First-principles data

* delafossite copper(I) aluminate [R-3m, rhombohedral], -0.8% biaxial strain parallel to (0001): PBE (remark: doubtful) harmonic average of the effective mass of holes over crystal directions 2.044 m₀ [experimental value: unstrained CuAlO2 (delafossite 3R, R-3m): hole mass 0.6 m_e (single crystal, in the basal plane, 300 K, ARPES)]
* tetragonal thallium monoselenide [I4/mcm, tetragonal]: rSCAN calculated smallest direct gap 0.951 eV [experimental value: smallest direct gap 1.05 eV (along c, polarised optical measurement)]
* O<sub>6</sub>Si<sub>2</sub>Zr [C222, orthorhombic], same cell size and shape as GeSi<sub>2</sub>O<sub>6</sub>: PBEsol calculated smallest direct gap 4.627 eV
* AlGa<sub>3</sub>N<sub>6</sub>Sc<sub>2</sub> [P3m1, trigonal], uniaxial strain ε = +1% along [0001]: PBEsol harmonic average of the effective mass of holes over crystal directions 0.676 m₀, energy difference ΔE with respect to the unstrained lattice 1.318 meV/atom, uniaxial stress (+ tensile, − compressive) 4.470 GPa
* L21 AlCo<sub>2</sub>Fe: WC total magnetic moment per atom 1.24 μ_B/atom [experimental value: saturation moment per atom 1.3 μB (Heusler, polycrystal, 4.2 K, SQUID magnetometry)]
* Pb<sub>2</sub>S<sub>4</sub>Se<sub>2</sub>Ti [P-3m1, trigonal]: LDA electronic DOS in a window of about ±0.2 eV centered on the Fermi energy 0.478 states/eV per atom
* AsSbSe<sub>2</sub>Te [R3m, rhombohedral]: MS2 (remark: doubtful: it includes the strain energy of another functional's geometry) formation energy from the elements -0.08 eV atom⁻¹
* NiRu [P4/mmm, tetragonal], same cell size and shape as RuIr: PBE (remark: without LO-TO splitting) highest optical phonon frequency at Γ 151 cm^-1
* AlNO<sub>4</sub> [P3<sub>2</sub>21, trigonal]: PBEsol (remark: doubtful) harmonic average of the effective mass of holes over crystal directions 5.714 m₀
* cubic SrTiO3 [Pm-3m], +2% biaxial strain in the (110) plane, other dimensions held: PBE0 calculated VBM–CBM gap 3.82 eV [experimental value: unstrained SrTiO3 (Pm-3m): band gap 3.2 eV (powder, photoelectrochemical photocurrent spectrum)]
* SrFeNO2 [P4/mmm]: PBE+U electronic DOS in a window of about ±0.2 eV centered on the Fermi energy 0.379 states/eV per atom, spin polarisation near the Fermi level 92.75 %, maximum local spin moment 3.439 Bohr magnetons
* Fe<sub>3</sub>Ni<sub>2</sub> [C2/m, monoclinic], uniaxial strain ε = -1.5% along [001]: PBE V/N 11.4 Å3/atom
* A15 trivanadium silicide: PET-OMat-S (machine-learned potential) formation energy from the elements -0.47 eV atom⁻¹ [experimental value: formation enthalpy -36 kcal/mol (298 K)]
* O<sub>9</sub>Pb<sub>3</sub>Ti<sub>2</sub>Zr [P4/mmm, tetragonal]: SevenNet-l3i5 (machine-learned potential) wavenumber of the lowest-lying optical phonon at the Brillouin zone centre (negative if imaginary) -238.9 cm^-1
* AlN<sub>4</sub>Y<sub>3</sub> [R-3m, rhombohedral]: PBEsol wavenumber of the lowest-lying optical phonon at the Brillouin zone centre (negative if imaginary) 102.2 cm^-1
* Co<sub>3</sub>PtSi<sub>4</sub> [R3, rhombohedral]: PBEsol D<sub>calc</sub> 8.763 g/cc, average nearest-neighbour interatomic distance 2.343 angstrom, cell length a 6.350 angstrom, cell length c 7.882 angstrom, mean distance between the platinum site and the 13 closest atoms 2.611 angstrom
* RuSiZr [P-62m, hexagonal], pressurized to 3 GPa: PBEsol (V − V<sub>0</sub>)/V<sub>0</sub> -1.399 %
* ordered Ge<sub>0.25</sub>Si<sub>0.75</sub>O<sub>2</sub> [Cmmm, orthorhombic], -0.8% biaxial strain parallel to (001): rigid-ion Morse (force field) V/N 8.5 Å3/atom
* Al<sub>4</sub>CoPtRh<sub>2</sub> [Cmmm, orthorhombic]: r2SCAN formation energy from the elements -0.99 eV atom⁻¹
* bismuth niobate [Cmmm, orthorhombic]: PET-MAD-S 1.6 (machine-learned potential) (remark: without LO-TO splitting) highest optical phonon frequency at Γ 738 cm^-1 [experimental value: BiNbO4 (Pnna): highest zone-centre phonon 894 cm⁻¹ (powder, Raman scattering at room temperature)]
* hexagonal-diamond germanium, relaxed from the hexagonal diamond structure: GFN1-xTB (tight binding) Voigt–Reuss–Hill shear modulus 30.97 GPa, modulus of elasticity (Hill average) 80.97 GPa, C<sub>11</sub> 114.9 GPa, C<sub>12</sub> 55.04 GPa, C<sub>13</sub> 40.38 GPa, C<sub>33</sub> 128.4 GPa [experimental value: Ge (Fd-3m): shear modulus 53 GPa, Young's modulus 130.3 GPa (298 K, quasi-isotropic)]
* Ba<sub>2</sub>NbO<sub>6</sub>Ti [P4/mmm, tetragonal]: PET-OMat-S (machine-learned potential) C<sub>44</sub> 94.17 GPa
* Mg<sub>2</sub>N<sub>2</sub>Sr [P-3m1, trigonal], -1.2% biaxial strain parallel to (0001): PBE cell length a 3.596 angstrom, cell length c 6.440 angstrom, D<sub>calc</sub> 3.782 g/cc, average nearest-neighbour interatomic distance 2.272 angstrom, shortest N–neighbor distance in the first coordination shell 2.153 angstrom, maximum first-shell N–neighbour separation r<sub>max</sub> 2.269 angstrom [experimental value: unstrained Mg2N2Sr (P-3m1): a = 3.622, c = 6.359 Å]
* L21 AlCrRu<sub>2</sub>: LDA (remark: not the ground state) electronic DOS in a window of about ±0.2 eV centered on the Fermi energy 0.790 states/eV per atom, Fermi-surface average of v<sub>F</sub> 1.985 10⁵ m/s, spin polarisation near the Fermi level 75.82 %, maximum local spin moment 0.975 Bohr magnetons